Q: What does optB88-vdW give for SnSiO4 (I-4)?
A: The cell volume per atom is 17 Å^3/atom.

Task: estimate the SevenNet-0 (machine-learned potential) result for SrCaAl4Pt2Pb2 (Amm2, #38) (remark: doubtful: it relaxed to a cell whose proportions differ from the given one's by over 8%).
Answer: cell volume per atom 23 Å^3/atom

Q: What does HSE06 give for CuScTe2 (I-42d, #122)?
A: The cell volume per atom is 31 Å^3/atom.

Task: estimate the HISS result for Zr3Cu4Si2 (P-62m, #189).
Answer: cell volume per atom 15 Å^3/atom
When it is measured, the volume is 15.55 Å³/atom (diffraction).

Task: estimate the HSE06 result for TaGe2 (P6222) (at 20 GPa).
Answer: cell volume per atom 14 Å^3/atom
Measurements on TaGe2 (P6222) at ambient pressure find a volume of 15.79 Å³/atom (diffraction).

Task: estimate the PBEsol result for YInW2O8 (P-3m1).
Answer: cell volume per atom 19 Å^3/atom

Task: estimate the r2SCAN+rVV10 result for TaIr5 (C2/m, #12).
Answer: cell volume per atom 15 Å^3/atom

Task: estimate the HISS result for MnGa (Pm-3m, #221) (remark: doubtful).
Answer: cell volume per atom 17 Å^3/atom

Q: What does r2SCAN-L give for B1 ScSe?
A: The cell volume per atom is 20 Å^3/atom.
When it is measured, the volume is 20.09 Å³/atom (diffraction).

Q: What does HSE06 give for monoclinic HfMo2O8 (C2/c, #15)?
A: The cell volume per atom is 13 Å^3/atom.

Task: estimate the HSE06 result for Ta2NbPt3Al6 (Cmmm, #65).
Answer: cell volume per atom 15 Å^3/atom

Task: estimate the WC result for Sr2Mg2SiGe (P4mm).
Answer: cell volume per atom 25 Å^3/atom

Task: estimate the SCAN result for Ta2NbB6 (P6/mmm, #191).
Answer: cell volume per atom 9 Å^3/atom

Task: estimate the HSE06 result for ZrIrAgIn (F-43m, #216).
Answer: cell volume per atom 18 Å^3/atom

Q: What does HSE06 give for AgBSe2 (Cc) (at 8 GPa) (remark: doubtful)?
A: The cell volume per atom is 17 Å^3/atom.

Task: estimate the LDA result for Pb4SnS3Se2 (Imm2, #44).
Answer: cell volume per atom 26 Å^3/atom

Task: estimate the HSE06 result for Mn4ZnSSeTe3 (Cm, #8) (remark: not the ground state).
Answer: cell volume per atom 29 Å^3/atom

Task: estimate the PBEsol result for ScHf2NbO8 (I-4).
Answer: cell volume per atom 11 Å^3/atom

Task: estimate the PBEsol result for Ir3PtRh4 (R-3m, #166).
Answer: cell volume per atom 14 Å^3/atom

Q: What does r²SCAN give for Ru2Ga3 (I4/mmm, #139)?
A: The cell volume per atom is 14 Å^3/atom.

Q: What does PET-MAD-S 1.6 (machine-learned potential) give for cubic CaGeO3 perovskite?
A: The cell volume per atom is 10 Å^3/atom.
Experimentally, CaGeO3 (Pnma) has a volume of 10.32 Å³/atom (diffraction).

Task: estimate the HISS result for V2Fe (P-3m1) (at 7.5 GPa).
Answer: cell volume per atom 11 Å^3/atom

Q: What does r2SCAN+rVV10 give for CoCu5 (P2/m, #10)?
A: The cell volume per atom is 11 Å^3/atom.

Task: estimate the LDA result for HfTi2Zn (P4/mmm, #123).
Answer: cell volume per atom 16 Å^3/atom

Task: estimate the r²SCAN result for PtAg2In (I-4m2).
Answer: cell volume per atom 17 Å^3/atom

Q: What does MACE-MPA-0 (machine-learned potential) give for Rb2Sc2F4Br3Cl (I4mm, #107)?
A: The cell volume per atom is 26 Å^3/atom.

Task: estimate the HSE06+D3(BJ) result for TaWS3Te (P3m1, #156).
Answer: cell volume per atom 19 Å^3/atom

Q: What does HSE06 give for NaAlPH (P6_3mc, #186)?
A: The cell volume per atom is 17 Å^3/atom.

Q: What does r²SCAN give for GeSi3 (P3m1, #156)?
A: The cell volume per atom is 21 Å^3/atom.

Task: estimate the LDA result for CIN (R3m, #160).
Answer: cell volume per atom 22 Å^3/atom

Q: What does r²SCAN give for Sr6SiGeO2 (Imm2, #44) (under 0.5 GPa)?
A: The cell volume per atom is 25 Å^3/atom.

Q: What does MACE-MPA-0 (machine-learned potential) give for Ag4Cu4BiSb3 (P-43m, #215)?
A: The cell volume per atom is 21 Å^3/atom.